{"compound": "In3GaPSb2As", "space_group": "Pmm2", "method": "PET-OMAD-S (machine-learned potential)", "energy of formation [eV per atom]": -0.12}
{"compound": "NaZnAs", "space_group": "P4/nmm", "system": "(100) surface, 6.2 Å film", "method": "GGA-PBEsol", "electron affinity [eV]": 3.58}
{"compound": "SnGe4SeTe4", "space_group": "R3m", "system": "(11-20) slab, 4.2 Å slab", "method": "HSE03", "ionization potential [eV]": 5.06}
{"compound": "vacancy-ordered double perovskite rubidium hexachlorotellurate(IV)", "system": "(111) slab, 6.1 Å slab", "method": "r²SCAN", "electron affinity [eV]": 3.32}
{"compound": "PtPdTe2S2", "space_group": "Pm", "method": "DFT-LDA", "density of states within about 0.4 eV of the Fermi level [states/eV per atom]": 0.369}
{"compound": "Li2CuAuO2", "space_group": "Fmmm", "method": "SevenNet-0 (machine-learned potential)", "bulk modulus [GPa]": 67}
{"compound": "BaSr4Ta2Nb2O15", "space_group": "P3m1", "method": "r²SCAN", "remark": "doubtful: the cell and its end members may not have kept one structure", "energy of mixing from Ba5Ta2Nb2O15 and Sr5Ta2Nb2O15 in the P-3m1 structure [meV/atom]": -1.774}
{"compound": "TiGe2O6", "space_group": "C2/c", "method": "GGA-PBEsol", "mean electron mass [electron masses]": 1.56}
{"compound": "Pt2PdNiSi4", "space_group": "Pm", "system": "Cu substituting for Ni, 1 in 4", "method": "GGA-PBE", "lattice constant a [Å]": 5.504, "lattice constant b [Å]": 3.555, "lattice constant c [Å]": 5.982, "mean distance from the doped site to its 10 nearest neighbours [Å]": 2.627, "change in volume per atom [%]": 0.681}
{"compound": "Si2GeN4", "space_group": "P2_1/m", "system": "N-site S (SN) (site 4 of 4), on 1 of 16 sublattice sites", "method": "DFT-LDA", "remark": "doubtful", "substitution energy [eV]": 3.68}
{"compound": "clausthalite (lead monoselenide)", "system": "(001) slab, 6.1 Å slab", "method": "GGA-PBEsol", "computed smallest direct gap [eV]": 1.129, "measured": "bulk PbSe (rocksalt, Fm-3m): smallest direct gap 0.29 eV (300 K)"}
{"compound": "Zr3Sn", "space_group": "Fm-3m", "system": "neutral Sn monovacancy (VSn), Zr-rich case, periodic cell with 32 atoms", "method": "PET-OMat-S (machine-learned potential)", "defect formation energy [eV]": 2.45}
{"compound": "In2TeSe", "space_group": "Cm", "method": "r²SCAN+rVV10", "mean electron mass [electron masses]": 0.11}
{"compound": "W4Mo", "space_group": "Fmmm", "system": "(010) slab, 9.0 Å slab", "method": "GGA-PBE", "surface energy [J/m²]": 3.15}
{"compound": "HfZrCN", "space_group": "P4/mmm", "system": "neutral Zr vacancy, 32-atom cell", "method": "GGA-PBE", "density of states within about 0.4 eV of the Fermi level [states/eV per atom]": 0.230}
{"compound": "theta-aluminum(III) oxide", "system": "neutral interstitial F (F_i), supercell size: 30 atoms", "method": "revPBE", "net spin moment of the cell [μB]": 1, "largest spin moment on one atom [μB]": 0.229}
{"compound": "marcasite FeTe2", "space_group": "Pnnm", "method": "GGA-PBE", "lattice constant a [Å]": 5.246, "lattice constant b [Å]": 6.247, "lattice constant c [Å]": 3.890, "density [g/cm³]": 8.104, "mean distance to the nearest neighbour [Å]": 2.554, "shortest distance between two atoms [Å]": 2.554, "measured": "a = 5.29, b = 6.27, c = 3.86 Å (on the paper's own axes), density 8.094 g/cm³ (frohbergite, X-ray)"}
{"compound": "LaSi2TaO8", "space_group": "I-4m2", "system": "(100) surface, 10.3 Å film", "method": "GGA-PBEsol", "computed smallest direct gap [eV]": 3.091}
{"compound": "Al3Ga3Sb2As4", "space_group": "P3m1", "method": "GGA-PBEsol", "computed band gap [eV]": 0.00}
{"compound": "HfZr2TiN4", "space_group": "R3m", "system": "neutral Hf monovacancy (VHf), supercell size: 32 atoms", "method": "GGA-PBEsol", "mean outward shift of the defect site's first shell of neighbours [Å]": 0.089, "largest shift of a host atom [Å]": 0.114}
{"compound": "BiSbTe3", "space_group": "R3m", "system": "two-dimensional (2D) nanosheet, 2-layer-thick film", "method": "DFT-LDA", "mean electron mass [electron masses]": 0.08}
{"compound": "InCu2Sb", "space_group": "P-6m2", "method": "GGA-PBE", "lattice constant a [Å]": 4.192, "lattice constant c [Å]": 5.089, "density [g/cm³]": 7.799, "mean distance to the nearest neighbour [Å]": 2.627, "shortest distance between two atoms [Å]": 2.519}
{"compound": "Bi3SbTe6", "system": "neutral Te vacancy (site 4 of 6) in a sheet, 20-atom cell", "method": "PBEsol+D3(BJ)", "ionization potential [eV]": 4.59}
{"compound": "Al4GeO8", "space_group": "C2/m", "system": "(001) slab, 7.6 Å slab", "method": "GGA-PBE", "computed band gap [eV]": 1.68}
{"compound": "TaNbO5", "space_group": "Pmc2_1", "system": "neutral Nb antisite on the Ta site (NbTa), 28 atoms per supercell, pure elements as reference", "method": "SevenNet-0 (machine-learned potential)", "defect formation energy [eV]": 1.03}
{"compound": "WMoN2", "space_group": "P3m1", "system": "neutral Mo vacancy (site 1 of 2), 32-atom cell", "method": "GGA-PBEsol", "density of states within about 0.4 eV of the Fermi level [states/eV per atom]": 0.346}
{"compound": "3R-molybdenum(IV) selenide", "space_group": "R3m", "method": "PBE+D2", "computed smallest direct gap [eV]": 1.496, "measured": "MoSe2 (P63/mmc): smallest direct gap 1.55 eV (single crystal, 300 K, A exciton transition energy, exciton binding not added, piezoreflectance)"}
{"compound": "Nb2CO2Se", "space_group": "P2_1", "system": "(100) slab, 5.4 Å slab", "method": "GGA-PBEsol", "computed smallest direct gap [eV]": 1.158}
{"compound": "BiSb3Se3Te3", "space_group": "Cm", "system": "Se-site As (AsSe) (site 2 of 3), on 1 of 9 sublattice sites", "method": "PBEsol+D3", "remark": "doubtful: it includes the strain energy of another functional's geometry", "substitution energy [eV]": 0.84}
{"compound": "CuIrAl", "space_group": "Pmmm", "system": "neutral Ir monovacancy (VIr), supercell size: 24 atoms", "method": "GGA-PBEsol", "density of states within about 0.4 eV of the Fermi level [states/eV per atom]": 0.379}
{"compound": "BaSr3F8", "space_group": "C2/m", "system": "Sr-site Sc (ScSr) (site 1 of 2), 16.7% Sc doping", "method": "GGA-PBEsol", "computed widest gap near the Fermi level [eV]": 6.462, "computed gap between filled and empty levels [eV]": 0.000}
{"compound": "Gd2BiO2", "space_group": "I4/mmm", "method": "GGA-PBEsol", "net moment [μB per atom]": 2.78}